We ran DFT-PBEsol on AlVC2 in No. 156 and found that its density of states within about 0.2 eV of the Fermi energy is 0.273 states/eV per atom. When PbSnSbH in No. 38 is calculated with rev-vdW-DF2, the ρ is 7.991 g/cm3, the ⟨dNN⟩ is 2.717 Å, the cell parameter a is 3.253 Å, the cell length b is 3.246 Å, the c is 17.66 Å and the average distance from the H site to its 4 nearest neighbors is 2.306 Å. When BiPd in P63/mmc (+0.8% uniaxial strain along [1-100]) is calculated with DFT-PBEsol, the cell volume per atom is 22.1 Å3/atom. Experiment gives unstrained BiPd (P63/mmc) a volume of 22.04 Å³/atom (diffraction). We ran PET-OMat-S (machine-learned potential) on rocksalt CdSe (+1.2% uniaxial strain along [111]) and found that its wavenumber of the lowest-lying optical phonon at the Brillouin zone centre (negative if imaginary) is 76.62 cm⁻¹. When Ni3Cu4 in No. 12 is calculated with DFT (LDA), the net spin moment is 0.00 μB/atom. When Al2PAs in No. 160 is calculated with DFT-PBEsol, the electron band mass is 0.31 m₀. We ran SevenNet-l3i5 (machine-learned potential) on Ga4PAsSb2 in Pm (+2.4% uniaxial strain along [100]) and found that its cell volume per atom is 25.8 Å3/atom. We ran PET-MAD-S 1.6 (machine-learned potential) on LiAlNbP3 in No. 40 (remark: doubtful: it relaxed to a cell whose proportions differ from the given one's by over 8%) and found that its isotropic shear modulus μ (Hill approximation) is 14.27 GPa and its Young's modulus E in the Hill approximation is 39.50 GPa. We ran DFT-PBEsol on CeHf3Si4 in No. 6 (+1% uniaxial strain along [100]) and found that its cell volume per atom is 18.1 Å3/atom. We ran DFT-r2SCAN on phenacite-type Ge3N4 (remark: without LO-TO splitting) and found that its ω_max(Γ) is 916 cm⁻¹. Experimentally, Ge3N4 (Fd-3m) has a highest zone-centre phonon of 854 cm⁻¹ (polycrystal, Raman). When half-Heusler MgNiBi (at 1 GPa) is calculated with DFT-PBEsol, the cell volume per atom is 19.4 Å3/atom. We ran GW (G0W0@LDA) on TiSiO4 in No. 65 and found that its theoretical energy band gap is 2.88 eV. When CoZnO2 in No. 156 is calculated with DFT-PBEsol, the formation energy is -1.01 eV/atom. When fluorite HfO2 (at 8 GPa) is calculated with GW (G0W0@PBE), the theoretical minimum direct energy gap is 5.373 eV. Experimentally, HfO2 (phase not stated) at ambient pressure has a smallest direct gap of 5.9 eV. We ran DFT-PBE on CoAg3 in No. 166 and found that its formation energy is 0.26 eV/atom. We ran DFT (LDA) on cubic CaTiO3 in No. 221 (remark: without LO-TO splitting) and found that its ω_max(Γ) is 624 cm⁻¹. When tetragonal InTe in I4/mcm is calculated with DFT-PBE (remark: doubtful: it includes the strain energy of another functional's geometry), the formation energy is -0.28 eV/atom. In experiments on it, the formation enthalpy is -17.2 kcal/mol (298 K). When MoO2Se in No. 123 is calculated with DFT-PBE, the cell volume per atom is 18.3 Å3/atom. When WMoS2Se2 in P3m1 (+1.2% biaxial strain in the (0001) plane) is calculated with rev-vdW-DF2, the E_strain is 4.180 meV per atom and the mean biaxial stress (tension positive) is 2.824 GPa. When KLiAgI3 in No. 25 is calculated with DFT-PBEsol, the theoretical energy band gap is 2.44 eV. When SnP3 in No. 166 (at 2 GPa) is calculated with DFT-PBE, the cell parameter a is 7.407 Å, the c is 10.43 Å, the ρ is 4.254 g/cm3, the ⟨dNN⟩ is 2.345 Å, the shortest P–neighbor distance in the first coordination shell is 2.236 Å and the distance from phosphorus to the furthest atom in its first coordination sphere is 2.236 Å. In experiments on SnP3 (R-3m) at ambient pressure, the density is 4.1 g/cm³ (273 K). In experiments on SnP3 (SnP3 type, R-3m) at ambient pressure, a = 7.378, c = 10.512 Å (hexagonal axes). We ran DFT-PBE on DyFe6Ni6B6 in No. 12 and found that its cell parameter a is 7.374 Å, its cell length b is 9.463 Å, its c is 5.977 Å and its cell angle beta (conventional cell) is 113.3 degrees. When Cd4SSe2Te in No. 6 (-2% biaxial strain in the (001) plane) is calculated with DFT-r2SCAN, the cell volume per atom is 29.0 Å3/atom. We ran SevenNet-l3i5 (machine-learned potential) on wurtzite InAs in P63mc (at 0.5 GPa) and found that its cell volume per atom is 29.3 Å3/atom. As measured, InAs (F-43m) at ambient pressure has a volume of 27.79 Å³/atom (diffraction). We ran DFT-PBEsol on FeCo2NiB4 in Amm2 and found that its net spin moment is 0.04 μB/atom. We ran DFT-r2SCAN on Cd5MnS5Se in P3m1 (at 0.5 GPa) and found that its cell parameter a is 4.151 Å, its c is 20.25 Å, its ρ is 4.704 g/cm3, its ⟨dNN⟩ is 2.528 Å and its average distance from the Mn site to its 4 nearest neighbors is 2.495 Å. We ran WC on CoZn in P-6m2 (+2.25% biaxial strain in the (0001) plane) and found that its density of states within about 0.2 eV of the Fermi energy is 1.148 states/eV per atom, its mean Fermi velocity ⟨vF⟩ is 2.532 10⁵ m/s, its spin polarization near EF is -62.54 % and its maximum local spin moment is 1.346 μB. We ran MS2 on Hf2ZrTiO8 in No. 35 (-3% uniaxial strain along [100], other dimensions held) and found that its hole effective mass mh* harmonically averaged over directions is 1.983 m₀. We ran rev-vdW-DF2 on BePbF4 in No. 62 (at 2 GPa) and found that its cell volume per atom is 13.4 Å3/atom. Measurements on BePbF4 (Pnma) at ambient pressure find a volume of 12.91 Å³/atom (diffraction). When In2GaSe3 in No. 164 (on the lattice of In2GaTe3) is calculated with DFT-PBEsol, the theoretical energy band gap is 0.00 eV. When beta-SrBr2 in Fm-3m is calculated with PW91, the Voigt-Reuss-Hill Poisson ratio ν_VRH is 0.349, the polycrystalline longitudinal sound velocity is 3.284 km s⁻¹, the isotropic aggregate VS is 1.581 km s⁻¹ and the elastic-constant Debye temperature TD is 162.6 K. We ran DFT-PBE on PdSeO4 in No. 15 (+1.2% shear strain between [100] and [010]) and found that its electron band mass is 1.77 m₀.